DFT results

Cu3AsSe4 (space group P-43m)
functional: DFT (r2SCAN)
formation energy per atom: -0.19 eV/atom
measured: Cu3AsSe4 (I-42m): formation enthalpy = -0.2037 eV/atom (298 K, EMF)

MoAg2Cu (space group I4/mmm, tetragonal)
functional: hybrid DFT (HSE06)
density of states within about 0.2 eV of the Fermi energy: 0.642 states/eV per atom
mean Fermi speed: 3.637 10⁵ m/s

wurtzite-stannite MgCu2SiS4, biaxially strained by +0.5% in the (001) plane
functional: PET-MAD-S 1.6 (machine-learned potential)
average volume per atom: 18.8 Å3/atom
measured: unstrained MgCu2SiS4 (Pmn21): volume = 18.83 Å³/atom (293 K, diffraction)

Sc2IrCo (space group Fm-3m, cubic)
functional: DFT-PBEsol
average volume per atom: 15.5 Å3/atom

ordered Zn0.2Cd0.8S0.2Se0.8 (space group Imm2, orthorhombic)
functional: DFT-PBEsol
wavenumber of the lowest-lying optical phonon at the Brillouin zone centre (negative if imaginary): 34.02 cm-1

LaNiCu2 (space group R3m)
functional: PET-OMat-S (machine-learned potential)
G_Hill: 25.85 GPa
isotropic Young's modulus in the Voigt–Reuss–Hill (VRH) scheme: 69.91 GPa
C11: 137.6 GPa
C12: 65.24 GPa
C13: 51.09 GPa
C33: 108.8 GPa

ordered Cd0.8Hg0.2Te (space group I-4m2, tetragonal)
functional: DFT (r2SCAN)
electron band mass: 0.07 m_0

RbAs (space group Cmcm)
functional: HSE03
density of states within about 0.2 eV of the Fermi energy: 0.428 states/eV per atom
mean Fermi speed: 4.152 10⁵ m/s

Zr3TiO (space group Pm-3m, cubic)
functional: hybrid DFT (HSE06)
Voigt-Reuss-Hill Poisson ratio ν_VRH: 0.246
longitudinal sound velocity vl (polycrystalline): 6.405 km/s
transverse wave speed cT in a polycrystalline solid: 3.715 km/s
Debye temperature from elastic constants: 470.1 K

Hf3MoRu2 (space group P4/mmm, tetragonal)
functional: HSE12s
C44: 72.64 GPa
Voigt-Reuss-Hill Poisson ratio ν_VRH: 0.320
longitudinal sound velocity vl (polycrystalline): 4.785 km/s
transverse wave speed cT in a polycrystalline solid: 2.463 km/s
Debye temperature from elastic constants: 318.0 K

TaZnGaMg (space group I-4m2, tetragonal), keeping the TaZnGaAl lattice
functional: HISS
density of states within about 0.2 eV of the Fermi energy: 0.502 states/eV per atom
mean Fermi speed: 5.067 10⁵ m/s

Si4GeSn3 (space group Pmm2), +0.8% biaxial strain in the (010) plane
functional: MACE-MPA-0 (machine-learned potential)
remark: without LO-TO splitting
highest Γ-point phonon frequency: 376 cm-1

TiNbRu2 (space group P4/mmm, tetragonal), shear strain of +1.2% between the [100] and [001] directions
functional: PET-OMAD-S (machine-learned potential)
remark: without LO-TO splitting
highest Γ-point phonon frequency: 253 cm-1

IrNiSi (space group P4_2/mmc, tetragonal)
functional: DFT-PBEsol
(ρλ)_ab: 9.576 10⁻¹⁶ Ω m²
ρ0λ along c: 12.51 10⁻¹⁶ Ω m²
Voigt-Reuss-Hill Poisson ratio ν_VRH: 0.345
longitudinal sound velocity vl (polycrystalline): 5.442 km/s
transverse wave speed cT in a polycrystalline solid: 2.644 km/s
Debye temperature from elastic constants: 372.0 K

Na2CuBi (space group Cmcm, orthorhombic)
functional: DFT (r2SCAN)
transverse wave speed cT in a polycrystalline solid: 1.663 km/s
Debye temperature from elastic constants: 186.9 K

MnCuZn6 (space group P4/mmm, tetragonal)
functional: DFT (LDA)
density of states within about 0.2 eV of the Fermi energy: 0.353 states/eV per atom
spin polarization P close to the Fermi level: -23.69 %
maximum site-projected spin moment: 2.831 μ_B

MnGa2S4 (space group I-4)
functional: AM05
remark: doubtful: it includes the strain energy of another functional's geometry
formation energy per atom: -0.56 eV/atom

Sc2CuAgSe4 (space group Cm), at 1.5 GPa
functional: DFT (LDA)
average volume per atom: 20.1 Å3/atom

MgCd2C3N6 (space group C2/m, monoclinic)
functional: MGGAC
hole effective mass mh* harmonically averaged over directions: 0.914 m_0

ordered BaSe0.5S2.5 (space group C2, monoclinic)
functional: DFT (r2SCAN)
ρ_calc: 3.656 g/cm^3
avg. NN distance rNN: 2.402 Å
unit cell dimension a: 8.499 Å
lattice constant b: 7.690 Å
lattice constant c: 7.142 Å
conventional-cell β: 90.21 °

Al3B3As4Sb2 (space group P3m1, trigonal), biaxially strained by -1.5% in the (0001) plane
functional: DFT-PBEsol
calculated E_gap: 0.00 eV

Fr2AgSbBr2Cl4 (space group I4/mmm, tetragonal)
functional: r2SCAN+D4
average volume per atom: 32.3 Å3/atom

Ca3PBrI2 (space group Pm, monoclinic)
functional: DFT (LDA)
hole effective mass mh* harmonically averaged over directions: 1.255 m_0

Ti3Mo2 (space group R-3m, rhombohedral)
functional: DFT-PBEsol
average volume per atom: 15.7 Å3/atom

ordered AgIn0.5Ga0.5 (space group P4/mmm, tetragonal)
functional: hybrid DFT (HSE06)
density of states within about 0.2 eV of the Fermi energy: 0.269 states/eV per atom
C11: 100.6 GPa
C12: 56.21 GPa
C13: 48.88 GPa
C33: 89.71 GPa
C44: -7.68 GPa

Sc2RhAu (space group P4/mmm, tetragonal)
functional: DFT-PBEsol
C13: 114.6 GPa
C33: 171.1 GPa
C44: 49.36 GPa
Voigt-Reuss-Hill Poisson ratio ν_VRH: 0.365
longitudinal sound velocity vl (polycrystalline): 4.487 km/s
transverse wave speed cT in a polycrystalline solid: 2.071 km/s

A7 antimony
functional: DFT-PBEsol
average volume per atom: 30.0 Å3/atom
measured: volume = 29.96 Å³/atom (4 K, diffraction)

BaMgPd2Cd2 (space group P-3m1), on the lattice of BaMgPd2Zn2
functional: DFT-PBEsol
remark: without LO-TO splitting
highest Γ-point phonon frequency: 256 cm-1

ZrSi2CGe2 (space group Imm2, orthorhombic), biaxially strained by +3% in the (100) plane
functional: DFT (r2SCAN)
unit cell dimension a: 3.146 Å
lattice constant b: 3.999 Å
lattice constant c: 18.68 Å
ρ_calc: 4.306 g/cm^3
avg. NN distance rNN: 2.218 Å
minimum first-shell coordination distance d_min of Ge: 2.440 Å

LiO4Cl (space group I-42m)
functional: DFT (r2SCAN)
formation energy per atom: -0.63 eV/atom
measured: LiO4Cl (Pnma): formation enthalpy = -91 kcal/mol (298 K)

Nb2V3Zn (space group Amm2)
functional: hybrid DFT (HSE06)
density of states within about 0.4 eV of the Fermi energy: 0.672 states/eV per atom
highest Γ-point phonon frequency of the simulation cell: 330.6 cm-1
energy of mixing ΔE_mix (reference states: V5Zn and Nb5Zn, both in space group Cmmm): 25.96 meV atom⁻¹

GdPd2In (space group Fm-3m), +2% biaxial strain in the (001) plane
functional: DFT-PBEsol
remark: without LO-TO splitting
highest Γ-point phonon frequency: 147 cm-1